Simulation summary

Compound & Symmetry & Method & Result & experimental value \\
\hline
Rh$_{2}$Sb & P6$_{3}$/mmc, hexagonal & DFT (r2SCAN) & density of states N(E) averaged over approximately E$_{F}$ ± 0.2 eV 0.808 states/eV per atom; isotropically averaged Drude plasma energy 5.141 eV; ab-plane unscreened plasma frequency 5.548 eV; c-axis Drude plasma frequency 4.209 eV; orientation-averaged ρλ product 11.67 10⁻¹⁶ Ω m²; basal-plane ρλ 10.58 10⁻¹⁶ Ω m² & - \\
LaN & P6$_{3}$/mmc, hexagonal & revPBE0 & atomic volume 21.5 A^3/atom & LaN (Fm-3m): volume = 18.30 Å³/atom (diffraction) \\
MgAgF$_{3}$ & R$\bar{3}$, rhombohedral & DFT (r2SCAN) & static dielectric constant ε$_{0}$ 6.6 & - \\
Sr$_{2}$Ca$_{2}$Sb$_{2}$S & I4/mmm, tetragonal & DFT-PBEsol & calculated minimum direct energy gap 1.049 eV & - \\